{"formula": "monoclinic CaSi(PO₄)₂", "sg": "C2/m", "xc": "r2SCAN + SOC", "r2SCAN band gap with spin-orbit coupling [eV]": 6.39}
{"formula": "cubic NiPt₂S₄", "sg": "Fd3̄m", "xc": "r2SCAN + SOC", "r2SCAN band gap with spin-orbit coupling [eV]": 0.21}
{"formula": "cubic Tl₂AgRhF₆", "sg": "Fm3̄m", "xc": "r2SCAN + SOC", "r2SCAN band gap with spin-orbit coupling [eV]": 1.50}
{"formula": "cubic antiperovskite K₃OI", "xc": "r2SCAN + SOC", "r2SCAN band gap with spin-orbit coupling [eV]": 1.65}
{"formula": "monoclinic C₁₃H₈F₂N₄S", "sg": "C2/c", "xc": "r2SCAN + SOC", "r2SCAN band gap with spin-orbit coupling [eV]": 1.49}
{"formula": "tetragonal KTl₄F₅", "sg": "I4/m", "xc": "r2SCAN + SOC", "r2SCAN band gap with spin-orbit coupling [eV]": 3.20}
{"formula": "monoclinic AgRhCl₄", "sg": "C2/m", "xc": "r2SCAN + SOC", "r2SCAN band gap with spin-orbit coupling [eV]": 0.74}
{"formula": "Rb5TaTl2As4", "sg": "Pnma", "xc": "r2SCAN + SOC", "r2SCAN band gap with spin-orbit coupling [eV]": 1.73}
{"formula": "triclinic C₁₀H₁₈N₂O₂", "sg": "P1̄", "xc": "r2SCAN + SOC", "r2SCAN band gap with spin-orbit coupling [eV]": 4.59}
{"formula": "Cs2BaP2O6", "sg": "R-3m", "xc": "r2SCAN + SOC", "r2SCAN band gap with spin-orbit coupling [eV]": 5.26}
{"formula": "orthorhombic Sr₃GaP₃", "sg": "Pnma", "xc": "r2SCAN + SOC", "r2SCAN band gap with spin-orbit coupling [eV]": 0.82}
{"formula": "Ba2PdUS6", "sg": "C2/m", "xc": "r2SCAN + SOC", "r2SCAN band gap with spin-orbit coupling [eV]": 0.44}
{"formula": "monoclinic Rb₂TiI₄Br₂", "sg": "C2/m", "xc": "r2SCAN + SOC", "r2SCAN band gap with spin-orbit coupling [eV]": 1.05}
{"formula": "SnNb2O6", "sg": "R3m", "xc": "r2SCAN + SOC", "r2SCAN band gap with spin-orbit coupling [eV]": 2.42, "lab value": "SnNb2O6 (C2/c): band gap = 2.4 eV"}
{"formula": "monoclinic TlCaPO₄", "sg": "P2₁/m", "xc": "r2SCAN + SOC", "r2SCAN band gap with spin-orbit coupling [eV]": 4.44}
{"formula": "monoclinic Na₂Sr₇Al₆F₃₄", "sg": "C2/m", "xc": "r2SCAN + SOC", "r2SCAN band gap with spin-orbit coupling [eV]": 8.15}
{"formula": "Rb2KBP2", "sg": "C2/c", "xc": "r2SCAN + SOC", "r2SCAN band gap with spin-orbit coupling [eV]": 1.97}
{"formula": "monoclinic LiPH₂Se₂", "sg": "C2/m", "xc": "r2SCAN + SOC", "r2SCAN band gap with spin-orbit coupling [eV]": 1.87}
{"formula": "cubic NaIn₅S₈", "sg": "F4̄3m", "xc": "r2SCAN + SOC", "r2SCAN band gap with spin-orbit coupling [eV]": 0.92, "lab value": "NaIn5S8 (phase not stated): band gap = 2.4 eV"}
{"formula": "C10H10O4S2", "sg": "P-1", "xc": "r2SCAN + SOC", "r2SCAN band gap with spin-orbit coupling [eV]": 3.04}
{"formula": "rhombohedral Bi₂MgSnO₆", "sg": "R3", "xc": "r2SCAN + SOC", "r2SCAN band gap with spin-orbit coupling [eV]": 3.09}
{"formula": "tetragonal Li₅TlO₄", "sg": "P4₂/nmc", "xc": "r2SCAN + SOC", "r2SCAN band gap with spin-orbit coupling [eV]": 2.24}
{"formula": "triclinic C₄H₁₂O₁₄P₂Zn", "sg": "P1̄", "xc": "r2SCAN + SOC", "r2SCAN band gap with spin-orbit coupling [eV]": 4.86}
{"formula": "orthorhombic MgZnPdO₄", "sg": "Imma", "xc": "r2SCAN + SOC", "r2SCAN band gap with spin-orbit coupling [eV]": 1.07}